DFT results

Calculations on Ba3PtSn (space group Pnma) with HSE yield a theoretical min. direct gap of 0.29 eV.

Calculations on Si2As2H (space group Pbam, orthorhombic) with HSE yield a theoretical min. direct gap of 2.30 eV.

With r2SCAN+U, we obtain for Tl2CuNiCl6 (space group I4/m) a theoretical min. direct gap of 0.94 eV.

With HSE, we obtain for Ag2GaBS4 (space group I-4, tetragonal) a theoretical min. direct gap of 2.95 eV.

Calculations on BaAg2O2 (space group I4_1/amd, tetragonal) with HSE yield a theoretical min. direct gap of 3.09 eV, a mass per unit volume of 6.79 g cm⁻³ and a ΔE vs. competing phases of 14 meV atom⁻¹.

Experimentally, CsCuHfSe3 (Cmcm) has a band gap of 1.2 eV (powder, diffuse reflectance). With r²SCAN, we obtain for CsCuHfSe3 (space group Cmcm, orthorhombic) a theoretical min. direct gap of 0.64 eV.

Calculations on Na4Fe3O8 (space group R-3m, rhombohedral) with r2SCAN+U yield a theoretical min. direct gap of 0.74 eV.

Calculations on FeCrF6 (space group R-3) with HSE yield a theoretical min. direct gap of 3.92 eV and a mass per unit volume of 3.56 g cm⁻³.

Calculations on LaBiNi2O6 (space group C2/m) with r2SCAN+rVV10 yield a theoretical min. direct gap of 1.37 eV.

With HSE, we obtain for CsZn4As3 (space group P4/mmm, tetragonal) a theoretical min. direct gap of 0.55 eV, a mass per unit volume of 5.41 g cm⁻³ and a ΔE vs. competing phases of -46 meV atom⁻¹.

With GGA-PBE, we obtain for PbThF6 (space group P-6m2) a theoretical min. direct gap of 4.15 eV.

With r2SCAN+U, we obtain for MgMnF3 (space group Pm-3m) a theoretical min. direct gap of 1.69 eV.

Calculations on Lu3BO6 (space group Cmc21) with PBE0 yield a theoretical min. direct gap of 7.08 eV, a mass per unit volume of 9.08 g cm⁻³ and a ΔE vs. competing phases of 77 meV atom⁻¹.

With HSE, we obtain for NaAg2PS4 (space group I222, orthorhombic) a theoretical min. direct gap of 1.87 eV.

With r2SCANh, we obtain for Ag2TaNbO6 (space group R3, rhombohedral) a theoretical min. direct gap of 3.28 eV, a mass per unit volume of 8.02 g cm⁻³ and a ΔE vs. competing phases of 8 meV atom⁻¹.

Calculations on TiV2O7 (space group Amm2, orthorhombic) with r²SCAN yield a theoretical min. direct gap of 2.37 eV.

Calculations on CsNaAs2O6 (space group P1, triclinic) with HSE yield a theoretical min. direct gap of 5.40 eV.

Calculations on Th3CO4 (space group R-3m, rhombohedral) with r²SCAN yield a theoretical min. direct gap of 1.83 eV.

Calculations on Na4SiO4 (sodium orthosilicate) (space group I-4, tetragonal) with HSE yield a theoretical min. direct gap of 3.72 eV.

Calculations on CdGeN2 (space group Pmc21) with HSEsol yield a theoretical min. direct gap of 1.63 eV, a mass per unit volume of 6.95 g cm⁻³ and a ΔE vs. competing phases of 82 meV atom⁻¹.

With r²SCAN, we obtain for CsBaBr3 (space group Cmcm) a theoretical min. direct gap of 4.41 eV.

With HSE, we obtain for Li4SrAs2 (space group R-3m, rhombohedral) a theoretical min. direct gap of 2.12 eV, a mass per unit volume of 3.30 g cm⁻³ and a ΔE vs. competing phases of -13 meV atom⁻¹.

Calculations on MgAlSiN3 (space group Cc, monoclinic) with HSE yield a theoretical min. direct gap of 5.80 eV.

Calculations on MgCo2S4 (magnesium cobalt sulfide) (space group Fd-3m, cubic) with HSE yield a theoretical min. direct gap of 2.61 eV.

Calculations on LiRuF6 (space group R-3, rhombohedral) with HSE yield a theoretical min. direct gap of 3.71 eV.

Measurements on LaLuO3 (Pnma) find an optical gap of 5.6 eV (at an unstated temperature, on a single crystal). Calculations on orthorhombic lanthanum lutetium oxide with r²SCAN yield a theoretical min. direct gap of 4.65 eV.

With HSE, we obtain for CsBiBr6 (space group R-3) a theoretical min. direct gap of 1.03 eV.

In experiments on FeVO4 (P-1), the optical gap is 2.1 eV. With HSE, we obtain for iron vanadate-IV a theoretical min. direct gap of 2.99 eV.

Calculations on LiPbLuO4 (space group Cmc2_1, orthorhombic) with r²SCAN yield a theoretical min. direct gap of 2.19 eV.

With r2SCANh, we obtain for La2Nb2N5F (space group Cm) a theoretical min. direct gap of 2.19 eV, a mass per unit volume of 6.69 g cm⁻³ and a ΔE vs. competing phases of -24 meV atom⁻¹.

Calculations on NaAlC4 (space group P4_2/nnm, tetragonal) with r²SCAN yield a theoretical min. direct gap of 4.41 eV.

Calculations on BaInI2Cl (space group P-6m2, hexagonal) with r2SCANh yield a theoretical min. direct gap of 3.64 eV, a mass per unit volume of 4.36 g cm⁻³ and a ΔE vs. competing phases of 109 meV atom⁻¹.